Computed values

Ta3Mo2Rh (P4/mmm), (101) surface, 9.1 Å film
functional: GGA-PBEsol
work function φ: 3.71 eV

Sc₃RhAl₃Si₂ (101̄0) (P6̄2m, No. 189), slab thickness = 22.8 Å
functional: vdW-DF-cx
remark: doubtful: it includes the strain energy of another functional's geometry
surface energy γ: 1.81 J/m²

TlInSe (C2/m, No. 12)
functional: LDA
remark: doubtful: it includes the strain energy of another functional's geometry
ΔH_f: -0.32 eV atom⁻¹

AgZnTe₂, slab model of the (110) surface, thickness ~9 Å, S replacing the outermost Te atoms
functional: SOGGA
remark: doubtful: the cells may differ in a second way, such as a distortion that only some of them made, so their differences needn't come from the stated change
work function φ: 5.26 eV

ScNiZn₄ (Pmma, No. 51), Mn-for-Sc substitution (Mn_Sc), 1 of 4 replaced
functional: WC
remark: doubtful: it includes the strain energy of another functional's geometry
substitution energy: 2.38 eV

La3InGe (Fmmm)
functional: LDA
DOS within ~0.4 eV of E_F: 0.860 states/eV per atom

RbCO2 (Pbam), (010) surface, 22.6 Å film
functional: sX-LDA
remark: doubtful: it includes the strain energy of another functional's geometry
surface energy γ: 1.80 J/m²

Ca2MgNi4Sb3 (P-4m2)
functional: r2SCAN+rVV10
DOS within ~0.4 eV of E_F: 0.530 states/eV per atom

ScPd₂Cu, slab model of the (100) surface, film thickness ca. 10 Å, Miller indices {110} in the underlying tetragonal lattice, Au substitution at the outermost Cu positions
functional: r²SCAN
DOS within ~0.2 eV of E_F: 0.411 states/eV per atom

ZrMo2B4 (C2/m), W substituting for Mo, 1 in 10
functional: rMS-RPBEl
DOS within ~0.4 eV of E_F: 0.349 states/eV per atom

Ta2Ir2Au (P4/mbm), Ti substituting for Ta, 25% Ti
functional: r²SCAN
cell length a: 7.544 Å
lattice constant c: 2.928 Å
avg. dopant–NN distance (12 neighbors): 2.867 Å
volume change per atom: -1.352 %

Ba2AuCu (Amm2), (010) surface, 11.3 Å film
functional: HSE
remark: doubtful: it includes the strain energy of another functional's geometry
surface energy γ: 0.51 J/m²

InSbSTe₂ (Pm, No. 6), 2D form, 1 monolayer
functional: HSE06+D3
computed band gap E_g: 0.98 eV

CdHg₅Se₂Te₄ (Cm, No. 8), neutral vacant Se site (Vac_Se) (next to 4 Hg), 36-site supercell, all Δμ = 0 relative to the elemental phases
functional: GGA-PBEsol
defect formation enthalpy ΔH_f: 1.45 eV

wurtzite MgTe, Fe-for-Mg substitution (Fe_Mg), 1 of 24 replaced
functional: PBEsol+DMFT
maximum PM-phase persistent d-shell moment: 3.870 μ_B
maximum short-time (τ = 0) d-shell moment: 3.892 μ_B

Fe₂PtNi (100) (I4/mmm, No. 139), slab thickness = 3.6 Å
functional: r2SCAN+rVV10
remark: doubtful: it includes the strain energy of another functional's geometry
surface energy γ: 2.64 J/m²

InGaB₂As₄ (P1, No. 1)
functional: HISS
computed band gap E_g: 1.14 eV

Au₂BrI, Zn-for-Au substitution (Zn_Au) in a sheet, x_Zn = 12.5%
functional: HSE
remark: doubtful
work function φ: 4.40 eV

Ru₂Al₃ (I4/mmm, No. 139), Cu-for-Ru substitution (Cu_Ru), 1 of 10 replaced
functional: r²SCAN
DOS within ~0.4 eV of E_F: 0.253 states/eV per atom

NiAu₂ (I4/mmm, No. 139)
functional: MACE-MPA-0 (machine-learned potential)
remark: without LO-TO splitting
top zone-centre optical mode: 182 cm-1

2H-WSe2 (P63/mmc), Si substituting for W, 1 in 8
functional: BEEF-vdW
substitution energy: 3.58 eV

CoCu₃ (P6̄m2, No. 187)
functional: r²SCAN
stiffness matrix element C12: 154.3 GPa
stiffness matrix element C13: 95.41 GPa
stiffness matrix element C33: 299.0 GPa
stiffness matrix element C44: 50.62 GPa
largest atomic spin magnetic moment: 1.922 μ_B
ν_H: 0.336

FrLiMgTe₂ (100) (I4̄m2, No. 119), slab thickness = 13.9 Å
functional: r2SCAN+D3(BJ)-ATM
conduction band minimum below the vacuum level: 2.49 eV

Pd₄In₃Al (P4/mmm, No. 123)
functional: MS-B86bl
remark: doubtful
DOS within ~0.4 eV of E_F: 0.308 states/eV per atom

Hf₂RuAu₆ (001) (C2/m, No. 12), slab thickness = 12.4 Å
functional: MVS
DOS within ~0.2 eV of E_F: 0.348 states/eV per atom

CsRbLi₂SiO₄ (P1̄, No. 2)
functional: MS-PBEl
remark: doubtful: it includes the strain energy of another functional's geometry
ΔH_f: -2.16 eV atom⁻¹

Ag6Al (I4/mmm), (101) surface, 8.7 Å film
functional: PET-MAD-S 1.6 (machine-learned potential)
surface energy γ: 1.07 J/m²

AuCuSn₃ (110) (P1̄, No. 2), slab thickness = 7.6 Å
functional: GGA-PBEsol
surface energy γ: 0.62 J/m²

Pt₄NiCuAl₉ (P1, No. 1), neutral vacant Al site (Vac_Al) (site 5 of 9), supercell of 45 atoms
functional: r2SCAN-L
DOS within ~0.4 eV of E_F: 0.477 states/eV per atom

In4AlSb5 (I-4), Ti substituting for Al, 1 in 4
functional: r2SCAN+D3(BJ)-ATM
total spin magnetic moment of the cell: 1 μ_B
largest atomic spin magnetic moment: 0.940 μ_B

tavorite LiFeSO4F (P-1), Nb substituting for S, 1 in 4
functional: GGA-PBEsol
remark: doubtful
total spin magnetic moment of the cell: 0.104 μ_B
largest atomic spin magnetic moment: 3.557 μ_B

monoclinic Ba₂BiTaO₆
functional: HSE
computed widest gap in the density of states around E_F: 3.537 eV
computed energy separation between the highest filled and lowest empty states: 3.537 eV
expt.: Ba2BiTaO6 (R-3): band gap = 3.2 eV (film, 40 nm, optical absorption)